Relaxed structures from a DFT study of ZnO (P63mc) with Re on 2.78% of the Zn sites (1.2×10²¹ cm⁻³); periodic array of neutral dopants, at the undoped r2SCAN lattice

They can include metastable forms, forms that only their symmetry keeps from distorting, and reference structures, such as a clean host or a free molecule. Many lattices were held, and may come from another functional.

A doped cell (36 O, 1 Re and 35 Zn atoms, net moment 1.2 μB), relaxed in r2SCAN on the undoped crystal's lattice:
72
Lattice="9.7064 0 0 4.8532 8.406 0 0 0 10.4233" pbc="T T T"
Zn 3.235 1.838 0.015
Zn 4.788 4.694 0.028
Zn 8.089 4.697 0.006
Zn 11.389 4.694 0.028
Zn 6.425 7.478 0.008
Zn 9.752 7.478 0.008
Zn 6.314 1.991 0.057
Zn 9.863 1.991 0.057
O 12.942 7.305 1.855
O 3.235 1.832 1.988
O 6.441 1.874 2.008
O 9.737 1.874 2.008
O 4.852 4.611 1.991
O 11.325 4.611 1.991
O 8.089 4.665 1.982
O 6.472 7.446 1.98
O 9.706 7.446 1.98
Zn 8.089 0.89 2.49
Zn 1.629 0.897 2.629
Zn 4.842 0.897 2.629
Zn 3.235 3.696 2.634
Zn 6.486 3.741 2.638
Zn 9.692 3.741 2.638
Zn 4.886 6.473 2.589
Zn 8.089 6.529 2.628
Zn 11.291 6.473 2.589
O 8.089 0.915 4.487
O 1.623 0.904 4.599
O 4.848 0.904 4.599
O 3.235 3.723 4.609
O 6.473 3.751 4.607
O 9.704 3.751 4.607
O 4.857 6.522 4.556
O 8.089 6.538 4.609
O 11.32 6.522 4.556
Zn 6.47 1.864 5.139
Zn 9.708 1.864 5.139
Zn 12.942 7.455 5.141
Zn 3.235 1.852 5.214
Zn 4.845 4.668 5.235
Zn 8.089 4.676 5.244
Zn 11.332 4.668 5.235
Zn 6.459 7.448 5.24
Zn 9.719 7.448 5.24
O 6.445 1.901 7.13
O 9.732 1.901 7.13
O 12.942 7.49 7.119
O 3.235 1.857 7.186
O 4.837 4.696 7.214
O 8.089 4.676 7.22
O 11.341 4.696 7.214
O 6.442 7.45 7.227
O 9.735 7.45 7.227
Zn 8.089 0.98 7.574
Zn 1.612 0.932 7.794
Zn 4.859 0.932 7.794
Zn 3.235 3.718 7.822
Zn 6.457 3.753 7.814
Zn 9.721 3.753 7.814
Zn 8.089 6.547 7.842
Zn 4.804 6.55 7.858
Zn 11.374 6.55 7.858
O 8.089 1.304 9.615
O 1.627 0.93 9.772
O 4.844 0.93 9.772
O 3.235 3.693 9.796
O 6.435 3.81 9.8
O 9.743 3.81 9.8
O 8.089 6.576 9.822
O 4.689 6.585 9.881
O 11.488 6.585 9.881
Re 12.942 8.028 10.372

A doped cell (36 O, 1 Re and 35 Zn atoms, net moment 0.5 μB), relaxed in r2SCAN on the undoped crystal's lattice:
72
Lattice="9.7064 0 0 4.8532 8.406 0 0 0 10.4233" pbc="T T T"
Zn 9.765 1.925 0.044
Zn 11.319 4.613 0.044
Zn 6.549 7.494 0.044
Zn 9.655 7.496 0.044
Zn 6.396 1.924 0.052
Zn 4.864 4.577 0.052
O 12.94 7.471 1.724
O 3.234 1.867 1.948
O 6.474 1.864 2
O 9.699 1.864 1.992
O 4.851 4.675 2
O 8.09 4.671 1.961
O 11.326 4.673 1.996
O 6.464 7.468 1.992
O 9.71 7.472 1.996
Zn 1.628 0.94 2.61
Zn 4.838 0.941 2.617
Zn 8.089 0.9 2.592
Zn 3.233 3.719 2.617
Zn 6.486 3.744 2.621
Zn 9.696 3.743 2.619
Zn 8.09 6.525 2.619
Zn 4.824 6.556 2.592
Zn 11.351 6.554 2.585
O 1.625 0.938 4.577
O 4.845 0.938 4.582
O 8.09 0.896 4.581
O 3.235 3.727 4.582
O 6.479 3.741 4.586
O 9.704 3.741 4.585
O 8.092 6.534 4.585
O 4.821 6.558 4.581
O 11.36 6.559 4.577
Zn 3.235 1.868 5.223
Zn 6.466 1.868 5.172
Zn 9.712 1.869 5.174
Zn 4.851 4.666 5.172
Zn 8.092 4.672 5.217
Zn 11.329 4.671 5.18
Zn 6.474 7.477 5.174
Zn 9.71 7.475 5.18
Zn 12.942 7.472 5.299
O 3.234 1.867 7.199
O 6.451 1.878 7.16
O 9.726 1.881 7.163
O 4.852 4.648 7.16
O 8.091 4.672 7.194
O 11.332 4.66 7.167
O 6.492 7.483 7.163
O 9.702 7.484 7.167
O 12.952 7.478 7.422
Zn 8.089 1.031 7.716
Zn 4.937 6.489 7.716
Zn 1.619 0.935 7.799
Zn 4.851 0.937 7.801
Zn 3.236 3.732 7.801
Zn 6.473 3.737 7.792
Zn 9.713 3.742 7.792
Zn 8.097 6.541 7.792
Zn 11.255 6.498 7.753
O 1.594 0.92 9.785
O 4.861 0.926 9.787
O 8.069 1.011 9.783
O 3.233 3.747 9.787
O 6.478 3.74 9.776
O 9.71 3.745 9.776
O 4.91 6.483 9.783
O 8.098 6.537 9.776
O 11.305 6.527 9.803
Re 12.999 7.505 10.053
Zn 3.227 1.863 10.4
Zn 8.094 4.673 10.417

A doped cell (36 O, 1 Re and 35 Zn atoms, net moment 4.1 μB), relaxed in r2SCAN on the undoped crystal's lattice:
72
Lattice="9.7064 0 0 4.8532 8.406 0 0 0 10.4233" pbc="T T T"
Zn 6.409 1.91 0.031
Zn 9.769 1.91 0.031
Zn 4.858 4.595 0.031
Zn 11.319 4.595 0.031
Zn 6.538 7.505 0.031
Zn 9.639 7.505 0.031
O 12.942 7.472 1.768
O 3.235 1.868 1.948
O 8.089 4.67 1.944
O 6.458 1.87 1.996
O 9.72 1.87 1.996
O 4.849 4.657 1.996
O 11.329 4.657 1.996
O 6.48 7.482 1.996
O 9.698 7.482 1.996
Zn 8.089 0.943 2.531
Zn 4.861 6.534 2.531
Zn 11.317 6.534 2.531
Zn 1.635 0.944 2.611
Zn 4.835 0.944 2.611
Zn 3.235 3.716 2.611
Zn 6.488 3.746 2.604
Zn 9.69 3.746 2.604
Zn 8.089 6.519 2.604
O 8.089 0.926 4.547
O 4.846 6.542 4.547
O 11.331 6.542 4.547
O 1.624 0.938 4.578
O 4.847 0.938 4.578
O 3.235 3.728 4.578
O 6.48 3.741 4.573
O 9.697 3.741 4.573
O 8.089 6.527 4.573
Zn 12.942 7.472 4.973
Zn 3.235 1.868 5.221
Zn 6.46 1.876 5.176
Zn 9.717 1.876 5.176
Zn 4.854 4.657 5.176
Zn 8.089 4.67 5.219
Zn 11.323 4.657 5.176
Zn 6.483 7.477 5.176
Zn 9.695 7.477 5.176
O 3.235 1.868 7.191
O 6.46 1.869 7.15
O 9.717 1.869 7.15
O 4.848 4.66 7.15
O 8.089 4.67 7.189
O 11.329 4.66 7.15
O 6.477 7.481 7.15
O 9.7 7.481 7.15
Zn 1.618 0.934 7.8
Zn 4.853 0.934 7.8
Zn 8.089 1.058 7.806
Zn 3.235 3.736 7.8
Zn 6.467 3.734 7.801
Zn 9.71 3.734 7.801
Zn 4.961 6.476 7.806
Zn 8.089 6.542 7.801
Zn 11.217 6.476 7.806
O 12.942 7.472 7.972
O 1.62 0.935 9.775
O 4.851 0.935 9.775
O 8.089 1.152 9.819
O 3.235 3.734 9.775
O 6.471 3.736 9.768
O 9.707 3.736 9.768
O 5.042 6.429 9.819
O 11.135 6.429 9.819
O 8.089 6.538 9.768
Re 12.942 7.472 10.103
Zn 3.235 1.868 10.398
Zn 8.089 4.67 10.385

A doped cell (36 O, 1 Re and 35 Zn atoms, net moment 4.7 μB), relaxed in r2SCAN on the undoped crystal's lattice:
72
Lattice="9.7064 0 0 4.8532 8.406 0 0 0 10.4233" pbc="T T T"
Re 12.942 7.472 0.336
O 3.235 1.868 1.968
O 6.472 1.874 1.968
O 9.706 1.874 1.968
O 4.859 4.667 1.968
O 8.089 4.67 1.969
O 11.318 4.667 1.968
O 6.476 7.468 1.968
O 9.701 7.468 1.968
O 12.942 7.472 2.337
Zn 1.618 0.934 2.589
Zn 4.853 0.934 2.589
Zn 3.235 3.736 2.589
Zn 6.475 3.739 2.594
Zn 9.702 3.739 2.594
Zn 8.089 6.533 2.594
Zn 8.089 1.039 2.679
Zn 4.944 6.486 2.679
Zn 11.234 6.486 2.679
O 1.618 0.934 4.565
O 4.853 0.934 4.565
O 8.089 0.964 4.633
O 3.235 3.735 4.565
O 6.476 3.739 4.569
O 9.702 3.739 4.569
O 4.879 6.523 4.633
O 8.089 6.532 4.569
O 11.298 6.523 4.633
Zn 3.235 1.868 5.196
Zn 6.449 1.883 5.216
Zn 9.728 1.883 5.216
Zn 4.855 4.644 5.216
Zn 11.323 4.644 5.216
Zn 8.089 4.67 5.215
Zn 6.495 7.484 5.216
Zn 9.683 7.484 5.216
Zn 12.942 7.472 5.16
O 12.942 7.472 7.141
O 3.235 1.868 7.17
O 6.456 1.878 7.184
O 9.721 1.878 7.184
O 4.854 4.652 7.184
O 8.089 4.67 7.191
O 11.323 4.652 7.184
O 6.487 7.48 7.184
O 9.691 7.48 7.184
Zn 8.089 0.933 7.735
Zn 4.853 6.538 7.735
Zn 11.325 6.538 7.735
Zn 1.624 0.938 7.81
Zn 4.847 0.938 7.81
Zn 3.235 3.729 7.81
Zn 6.473 3.737 7.828
Zn 9.704 3.737 7.828
Zn 8.089 6.535 7.828
O 8.089 0.951 9.705
O 4.868 6.529 9.705
O 11.309 6.529 9.705
O 1.622 0.936 9.786
O 4.849 0.936 9.786
O 3.235 3.731 9.786
O 6.467 3.734 9.804
O 9.71 3.734 9.804
O 8.089 6.542 9.804
Zn 3.235 1.868 10.414
Zn 6.47 1.858 10.407
Zn 9.707 1.858 10.407
Zn 4.844 4.674 10.407
Zn 8.089 4.67 10.413
Zn 11.333 4.674 10.407
Zn 6.462 7.478 10.407
Zn 9.715 7.478 10.407

A doped cell (36 O, 1 Re and 35 Zn atoms, net moment 1.1 μB), relaxed in r2SCAN on the undoped crystal's lattice:
72
Lattice="9.7064 0 0 4.8532 8.406 0 0 0 10.4233" pbc="T T T"
Zn 6.489 1.837 0.013
Zn 9.741 1.815 0.045
Zn 3.269 1.886 0.011
Zn 4.837 4.701 0.012
Zn 8.074 4.661 0.006
Zn 6.443 7.529 0.045
Zn 11.304 4.482 0.078
Zn 9.534 7.546 0.078
O 13.021 7.517 1.792
O 3.264 1.883 1.986
O 6.486 1.883 1.979
O 9.754 1.89 2.006
O 4.874 4.677 1.978
O 8.091 4.671 1.982
O 11.327 4.657 2.024
O 6.515 7.501 2.007
O 9.699 7.479 2.024
Zn 8.117 0.948 2.549
Zn 11.381 6.568 2.522
Zn 1.652 0.954 2.647
Zn 4.878 0.956 2.629
Zn 3.269 3.745 2.629
Zn 6.478 3.741 2.632
Zn 9.689 3.743 2.643
Zn 8.088 6.519 2.643
Zn 4.881 6.555 2.55
O 8.095 0.94 4.532
O 4.863 6.539 4.533
O 11.34 6.546 4.514
O 1.628 0.94 4.62
O 4.87 0.951 4.599
O 3.26 3.74 4.599
O 6.47 3.735 4.61
O 9.688 3.728 4.611
O 8.075 6.525 4.61
Zn 11.325 4.664 5.144
Zn 9.704 7.474 5.144
Zn 12.963 7.483 5.141
Zn 3.248 1.874 5.228
Zn 6.498 1.864 5.228
Zn 9.699 1.856 5.227
Zn 4.864 4.695 5.229
Zn 8.082 4.665 5.249
Zn 6.459 7.471 5.227
O 11.306 4.63 7.132
O 9.666 7.474 7.133
O 12.938 7.468 7.119
O 9.689 1.842 7.211
O 3.245 1.873 7.2
O 6.496 1.856 7.218
O 4.857 4.698 7.219
O 8.085 4.667 7.226
O 6.443 7.469 7.21
Zn 11.29 6.516 7.578
Zn 1.627 0.939 7.816
Zn 4.859 0.922 7.799
Zn 3.229 3.746 7.799
Zn 6.463 3.73 7.833
Zn 9.701 3.714 7.821
Zn 8.07 6.542 7.821
Zn 8.092 0.898 7.851
Zn 4.827 6.559 7.85
O 10.976 6.335 9.637
O 4.863 0.941 9.779
O 1.661 0.959 9.793
O 3.248 3.739 9.779
O 6.447 3.721 9.815
O 9.672 3.673 9.807
O 8.017 6.538 9.807
O 8.153 0.795 9.885
O 4.766 6.662 9.883
Re 12.499 7.214 10.183

A doped cell at another concentration (16 O, 1 Re and 15 Zn atoms, net moment 1 μB), relaxed in r2SCAN on the undoped crystal's lattice:
32
Lattice="6.471 0 0 3.2355 5.604 0 0 0 10.4233" pbc="T T T"
Zn 3.205 1.85 0.005
Zn 6.464 1.676 0.141
Zn 4.683 4.76 0.141
O 8.185 4.726 1.794
O 3.253 1.878 1.963
O 6.507 1.866 2.077
O 4.87 4.703 2.077
Zn 6.554 3.784 2.525
Zn 4.853 0.932 2.575
Zn 3.233 3.737 2.575
Zn 1.673 0.966 2.688
O 4.843 0.947 4.548
O 3.242 3.721 4.548
O 6.495 3.75 4.526
O 1.656 0.956 4.65
Zn 8.115 4.685 5.144
Zn 6.466 1.874 5.153
Zn 4.856 4.663 5.153
Zn 3.274 1.89 5.275
O 6.438 1.837 7.146
O 4.81 4.657 7.146
O 8.106 4.68 7.1
O 3.257 1.88 7.27
Zn 6.467 3.734 7.611
Zn 1.6 0.924 7.771
Zn 4.859 0.894 7.872
Zn 3.204 3.761 7.872
O 6.019 3.475 9.644
O 1.605 0.926 9.757
O 4.859 0.765 9.904
O 3.092 3.825 9.904
Re 7.546 4.357 10.185

A doped cell at another concentration (16 O, 1 Re and 15 Zn atoms), relaxed in r2SCAN on the undoped crystal's lattice:
32
Lattice="6.471 0 0 3.2355 5.604 0 0 0 10.4233" pbc="T T T"
Zn 3.292 1.709 0.121
Zn 6.553 1.814 0.064
Zn 5.019 4.698 0.12
O 7.866 4.798 1.82
O 3.176 1.893 2.048
O 6.446 1.878 2.01
O 4.801 4.708 2.046
Zn 3.08 3.826 2.443
Zn 4.819 0.98 2.619
Zn 6.412 3.738 2.612
Zn 1.573 0.959 2.686
O 3.196 3.757 4.481
O 4.855 0.945 4.583
O 1.586 0.95 4.645
O 6.458 3.723 4.577
Zn 3.23 1.894 5.146
Zn 4.828 4.659 5.146
Zn 8.066 4.676 5.162
Zn 6.444 1.88 5.274
O 3.286 1.811 7.144
O 8.125 4.645 7.141
O 4.928 4.651 7.144
O 6.481 1.859 7.266
Zn 3.301 3.697 7.605
Zn 1.658 0.908 7.79
Zn 4.874 0.882 7.844
Zn 6.524 3.738 7.85
O 3.576 3.538 9.625
O 1.677 0.897 9.783
O 4.919 0.813 9.888
O 6.608 3.732 9.891
Re 8.519 4.42 10.252

A doped cell at another concentration (ReZn15O16, net moment 4.9 μB), relaxed in r2SCAN on the undoped crystal's lattice:
{"group": "P3m1", "cell": {"a": 6.471, "c": 10.423}, "sites": [["O", "1b", "1/3", "2/3", 0.4344], ["O", "1b", "1/3", "2/3", 0.9389], ["O", "1c", "2/3", "1/3", 0.2248], ["O", "1c", "2/3", "1/3", 0.6846], ["O", "3d", 0.1657, 0.3314, 0.1879], ["O", "3d", 0.1682, 0.3363, 0.6877], ["O", "3d", 0.3282, 0.1641, 0.9307], ["O", "3d", 0.3293, 0.1647, 0.4428], ["Re", "1c", "2/3", "1/3", 0.0318], ["Zn", "1b", "1/3", "2/3", 0.2448], ["Zn", "1b", "1/3", "2/3", 0.7501], ["Zn", "1c", "2/3", "1/3", 0.495], ["Zn", "3d", 0.1668, 0.3337, 0.9971], ["Zn", "3d", 0.1689, 0.3378, 0.5], ["Zn", "3d", 0.3185, 0.1592, 0.2555], ["Zn", "3d", 0.3339, 0.1669, 0.7425]]}

A doped cell at another concentration (16 O, 1 Re and 15 Zn atoms, net moment 3 μB), relaxed in r2SCAN on the undoped crystal's lattice:
32
Lattice="6.471 0 0 3.2355 5.604 0 0 0 10.4233" pbc="T T T"
Zn 6.25 1.698 0.141
Zn 3.014 1.895 0.07
O 8.207 4.577 1.923
O 3.29 1.834 2.005
O 4.93 4.682 1.971
O 6.565 1.892 2.138
Zn 4.941 0.914 2.581
Zn 3.378 3.697 2.617
Zn 6.519 3.751 2.604
Zn 1.67 0.908 2.659
O 1.637 0.909 4.622
O 4.868 0.915 4.566
O 3.289 3.758 4.565
O 6.487 3.755 4.579
Zn 3.244 1.883 5.145
Zn 6.496 1.881 5.173
Zn 8.12 4.642 5.188
Zn 4.894 4.666 5.287
O 3.167 1.95 7.101
O 8.071 4.632 7.149
O 6.449 1.874 7.158
O 4.856 4.678 7.26
Zn 4.806 0.967 7.563
Zn 3.222 3.761 7.81
Zn 1.617 0.97 7.854
Zn 6.477 3.717 7.921
O 3.932 0.593 9.283
O 1.445 0.969 9.815
O 6.318 3.536 9.872
O 3.146 3.764 9.896
Zn 4.886 4.719 10.408
Re 8.17 5.071 10.378

A doped cell (36 O, 1 Re and 35 Zn atoms, net moment 3 μB), relaxed in r2SCAN on the undoped crystal's lattice:
72
Lattice="9.7064 0 0 4.8532 8.406 0 0 0 10.4233" pbc="T T T"
Zn 3.132 1.925 0.034
Zn 6.267 1.921 0.02
Zn 11.253 4.624 0.004
Zn 4.801 4.661 0.028
Zn 6.527 7.514 0.027
Zn 9.62 1.672 0.112
O 13.026 7.387 1.892
O 3.252 1.888 2.005
O 6.481 1.857 1.971
O 4.874 4.644 1.988
O 8.11 4.671 1.976
O 11.35 4.662 1.981
O 6.53 7.47 1.998
O 9.731 7.467 1.959
O 9.799 1.914 2.122
Zn 8.151 0.949 2.527
Zn 4.847 0.917 2.588
Zn 3.243 3.743 2.645
Zn 6.505 3.735 2.598
Zn 9.731 3.777 2.641
Zn 4.955 6.494 2.615
Zn 8.137 6.524 2.631
Zn 11.332 6.52 2.555
Zn 1.673 0.92 2.659
O 8.09 0.916 4.519
O 11.331 6.534 4.531
O 1.645 0.913 4.632
O 4.836 0.915 4.554
O 3.243 3.747 4.62
O 6.483 3.767 4.567
O 9.715 3.761 4.619
O 4.891 6.527 4.572
O 8.111 6.532 4.608
Zn 6.452 1.877 5.09
Zn 9.721 1.872 5.14
Zn 12.958 7.443 5.135
Zn 3.256 1.869 5.237
Zn 4.866 4.668 5.237
Zn 8.098 4.669 5.249
Zn 11.329 4.688 5.246
Zn 6.497 7.458 5.247
Zn 9.733 7.47 5.225
O 6.383 1.936 7.046
O 9.686 1.858 7.136
O 12.942 7.431 7.103
O 3.224 1.878 7.2
O 4.837 4.7 7.221
O 8.094 4.662 7.226
O 11.295 4.676 7.222
O 6.465 7.46 7.229
O 9.714 7.486 7.2
Zn 8.023 0.965 7.505
Zn 1.602 0.947 7.815
Zn 4.861 0.952 7.848
Zn 3.216 3.739 7.819
Zn 6.457 3.74 7.804
Zn 8.106 6.54 7.832
Zn 4.835 6.557 7.816
Zn 9.702 3.699 7.861
Zn 11.329 6.554 7.86
O 7.225 0.648 9.265
O 1.618 0.936 9.775
O 4.675 0.943 9.819
O 9.664 3.567 9.844
O 6.423 3.749 9.791
O 3.205 3.769 9.794
O 8.067 6.488 9.809
O 11.292 6.486 9.838
O 4.802 6.58 9.892
Re 13.05 7.89 10.35
Zn 8.095 4.614 10.421
Zn 9.688 7.477 10.394
